crystal & symmetry & system & functional & remark & result & experiment \\
\hline
Pt2InGaAl & P3m1 & - & r2SCAN+rVV10 & - & B$_{0}$ 156 GPa & - \\
(100)-oriented NaCoGa$_{6}$ surface & P4/mmm & spin polarization neglected & DFT (r2SCAN) & - & surface energy σ 0.84 J m-2 & - \\
Al$_{12}$O$_{17}$ & P6$_{3}$/mmc & - & hybrid DFT (HSE06) & - & computed E$_{g}$ (direct) 4.53 eV & - \\
ScRu2Al2 & I4/mmm & - & DFT (r2SCAN) & - & shear modulus G 82 GPa; Young's modulus 211 GPa & - \\
LiSr3NbO6 & R-3c & - & DFT (PBEsol) & - & B$_{0}$ 100 GPa & - \\
YHfAu$_{6}$ & P2$_{1}$/m & - & DFT (r2SCAN) & - & B$_{0}$ 135 GPa & - \\
SrTa$_{2}$N$_{4}$ & Pnma & - & r2SCAN+rVV10 & - & net spin moment 0.00 μ_B/atom & - \\
Bi$_{2}$Ir & P2$_{1}$/c, monoclinic & - & DFT (r2SCAN) & - & shear modulus G 56 GPa; Young's modulus 141 GPa & - \\
ordered Mg$_{8.5}$Zn$_{2.5}$GaSe$_{12}$ & Pm & - & HSEsol & - & crystallographic density D$_{x}$ 3.83 g/cm3 & - \\
Mn3O4 & I41/amd & - & hybrid DFT (HSE06) & - & atomic volume 11.2 Å³ per atom & volume = 11.25 Å³/atom (295 K, diffraction) \\
Hg3Cd5P16 & P1 & - & r2SCAN+rVV10 & - & atomic volume 23.1 Å³ per atom & - \\
Rb$_{4}$CaY$_{2}$HfO$_{8}$ & Cmce & - & r2SCAN+rVV10 & - & B$_{0}$ 91 GPa & - \\
CaCoSi & P4/nmm & - & DFT (r2SCAN) & - & crystallographic density D$_{x}$ 3.68 g/cm3; atomization energy per atom 4.30 eV/atom; D(E$_{F}$) 0.464 per eV per atom & - \\
Zn$_{2}$(C$_{2}$H$_{8}$N$_{2}$)(HPO$_{3}$)$_{2}$ & P2$_{1}$/c & - & hybrid DFT (HSE06) & - & computed E$_{g}$ (direct) 7.06 eV & - \\
FeTi$_{6}$GeO$_{16}$ & Pmmn & - & r2SCAN+U & - & B$_{0}$ 222 GPa & - \\
CsNb3O6 & Cm & (10-1) surface & r2SCAN+rVV10 & may be polar & surface energy σ 0.77 J m-2 & - \\